First-principles data

Q: What does mBEEF give for Zr2Ru6C (space group Fm-3m)?
A: The volume is 14.0 Å³ per atom.

Task: estimate the DFT (PBEsol) result for ErTi2Ga4 (space group #139) ((001) plane strained biaxially by +1.5%, remaining dimensions unchanged).
Answer: net magnetic moment 0.37 μB per atom
Measurements on unstrained ErTi2Ga4 (I4/mmm) find a saturation moment per atom of 1.286 μB (magnetisation).

Q: What does HSE06 hybrid DFT give for ordered LiIn0.5Ga0.5SeTe (space group #5)?
A: The calculated smallest direct gap is 2.593 eV.

Task: estimate the r2SCAN meta-GGA result for Ru2Sn3Pb (space group Fmm2).
Answer: density of states within about 0.2 eV of the Fermi level 0.666 states/eV per atom, shear modulus (Hill average) 61.36 GPa, Young's modulus (Hill average) 157.8 GPa, Poisson's ratio (Hill average) 0.286, longitudinal speed of sound in a polycrystal 4.409 km/s and transverse speed of sound in a polycrystal 2.415 km/s